First-principles data

* In2BrI (Cm), -2% biaxial strain in the (001) plane: DFT (LDA) strain energy 3.081 meV per atom, mean biaxial stress (tension positive) -0.795 GPa
* Mn2SeTe (C222): DFT-PBE calculated VBM–CBM gap 0.9 eV; vs observed: Mn2SeTe (alloy, P63mc): band gap 2.7 eV (film, UV-visible optical transmission)
* Al5BP6 (Cm): DFT (r2SCAN) calculated smallest valence-to-conduction band gap at the same k-point 1.901 eV
* Ti3Ag (Pm-3n): LDA (VWN) (remark: doubtful: the average over energy may be far from the value at the Fermi level itself, and can even change the other way) DOS within ~0.2 eV of E_F 1.267 states/eV per atom
* ordered BaZr0.5Ti0.5O3 (P4/mmm), -1% biaxial strain in the (110) plane: DFT-PBE lattice parameter a 5.807 Å, c lattice constant 4.109 Å, density 6.110 g/cm3, mean distance to the closest neighbouring atom 2.188 Å, minimum first-shell distance around Ti 1.970 Å, largest Ti–ligand distance in the first coordination shell 2.054 Å
* GaP: B3LYP calculated smallest valence-to-conduction band gap at the same k-point 3.051 eV; vs observed: smallest direct gap 2.78 eV (zincblende, 300 K)
* BN, 2D sheet, +2.25% biaxial strain in its plane: MS2 lowest Γ-point phonon frequency excluding acoustic modes (imaginary reported as negative) 817.2 cm-1
* PbSnO2 (R3m): HSE06@PBE calculated smallest valence-to-conduction band gap at the same k-point 1.949 eV
* Cu3In5 (Pm), -0.5% biaxial strain in the (001) plane: DFT-PBEsol average volume per atom 20 Å3/atom
* In3NAs2 (P3m1): DFT-PBEsol density 5.954 g/cm3, mean distance to the closest neighbouring atom 2.398 Å, lattice parameter a 4.028 Å, c lattice constant 10.09 Å, mean N-site bond distance (CN = 4) 2.325 Å
* Mn4SnN4 (P-43m): PET-OMat-S (machine-learned potential) Hill shear modulus 22.15 GPa, Young's modulus E in the Hill approximation 62.23 GPa, elastic stiffness coefficient c11 183.7 GPa, elastic stiffness coefficient c12 70.85 GPa, elastic stiffness coefficient c44 10.43 GPa
* LaLuO3 (P3m1), +1.6% biaxial strain in the (0001) plane: MACE-MPA-0 (machine-learned potential) strain energy 5.407 meV per atom, mean biaxial stress (tension positive) 3.596 GPa
* ordered W0.5Mo0.5S0.75Se1.25 (P3m1), at 8 GPa: PBE+D3(BJ) average volume per atom 17 Å3/atom
* In3PAs2 (Imm2): DFT-PBEsol (remark: doubtful) Hill shear modulus 26.14 GPa, Young's modulus E in the Hill approximation 68.34 GPa, isotropic Poisson ratio (VRH) 0.307, empirically predicted hardness H_V 3.947 GPa, longitudinal wave velocity of the polycrystalline aggregate 4.197 km s⁻¹, transverse sound velocity v_t of the polycrystalline aggregate 2.214 km s⁻¹
* SrB6 (Pm-3m), on the lattice of LaB6: MACE-MPA-0 (machine-learned potential) Hill shear modulus 90.55 GPa, Young's modulus E in the Hill approximation 228.9 GPa, elastic stiffness coefficient c11 366.0 GPa, elastic stiffness coefficient c12 59.46 GPa, elastic stiffness coefficient c44 62.74 GPa, isotropic Poisson ratio (VRH) 0.264
* InGaAlSb3 (Imm2), +2% biaxial strain in the (100) plane: DFT-PBEsol largest Al–ligand distance in the first coordination shell 2.713 Å, strain perpendicular to the (100) plane -1.174 %
* Mg5In (P-62m), -1.5% uniaxial strain along [0001]: DFT-PBE lattice parameter a 5.582 Å, c lattice constant 5.076 Å, density 2.865 g/cm3, mean distance to the closest neighbouring atom 3.147 Å, minimum first-shell distance around In 3.148 Å, largest In–ligand distance in the first coordination shell 3.223 Å
* Mg6S5Se (P3m1): DFT-PBEsol average volume per atom 23 Å3/atom
* Ni8As6BiSb (Fmm2), -1.5% uniaxial strain along [001]: SevenNet-l3i5 (machine-learned potential) average volume per atom 16 Å3/atom
* ScH2F (P4/mmm): PET-MAD-S 1.6 (machine-learned potential) K_0 57 GPa
* HfC (R3m), +2.4% biaxial strain in the (11-20) plane: DFT-PBEsol average volume per atom 16 Å3/atom
* Ti3AlN (Pm-3m), +1.5% uniaxial strain along [110]: DFT-PBE average volume per atom 14 Å3/atom
* LiMoP2O8 (P2_1/c): DFT-PBEsol total magnetic moment per atom 0.1 μB per atom
* RhPtCu2 (P4/mmm): MS2 (remark: doubtful: it includes the strain energy of another functional's geometry) E_f 0.0 eV/atom